cubic PtNi intermetallic (P213) by DFT (r2SCAN) => density of states within about 0.2 eV of the Fermi energy 0.765 states/eV per atom, spin polarization near the Fermi level -60.96 %, largest atomic spin magnetic moment 1.025 Bohr magnetons [expt.: Ni0.5Pt0.5 (alloy, Fm-3m): ordered moment 0.28 μB (for Ni, magnetic diffuse neutron scattering)]
Ir4Rh5Ni (P4/mmm), -1.5% uniaxial strain along [001] by DFT (r2SCAN) => unit cell dimension a 2.714 Å, lattice parameter c 18.45 Å, D_calc 16.39 g cm⁻³, average nearest-neighbor distance 2.648 Å, minimum distance from Ni to its nearest neighbors 2.549 Å, maximum first-shell bond length around nickel 2.714 Å
tetragonal Co4Pd4PtCu4 intermetallic (I4/m) by PET-OMat-S (machine-learned potential) => incompressibility 165 GPa
cubic barium aluminum bromide BaAlBr6 (Fm-3m) by rSCAN (remark: doubtful: it includes the strain energy of another functional's geometry) => enthalpy of formation -1.5 eV/atom